| Formula | Symmetry | System | experiment | Method | Remark | Total magnetic moment per atom [Bohr magnetons per atom] |
|---|---|---|---|---|---|---|
| InRh2U2 | #127 | - | - | BEEF-vdW | - | 0.76 |
| SrRhF6 | R-3m | (11-20) surface, 7.2 Å film | - | HSE06 | - | 0.12 |
| VFe2Pt2 | C2/m | - | - | r2SCAN | doubtful | 0.90 |
| Ca5Ir3O8S4 | #38 | - | - | r2SCAN | - | 0.13 |
| Mn3Cu4Ge2 | P-62m | (10-10) surface, 6.0 Å film | - | r2SCAN | - | 1.35 |
| V2Pd5 | C2/c | (001) surface, 10.4 Å film | - | r2SCAN | - | 0.49 |
| Al3MnSi2Y3 | #189 | - | - | PBEsol | - | 0.21 |
| Fe5Co4Ni | P4/m | - | Fe5Co4Ni (alloy, Im-3m): saturation moment per atom 2.126 μB (300 K, VSM saturation at room temperature) | HSE06 | - | 2.52 |
| FeIr2Rh(100) | #139 | slab thickness = 7.6 Å | - | TM | - | 0.88 |
| Fe2Pd5Pt2(001) | #12 | slab thickness = 7.8 Å | - | HISS | - | 1.08 |
| FePt2Ni | I-4m2 | (100) surface, 5.6 Å film | - | AM05 | - | 1.12 |
| CoCu3NiRu2 | #44 | - | - | r2SCAN | - | 0.48 |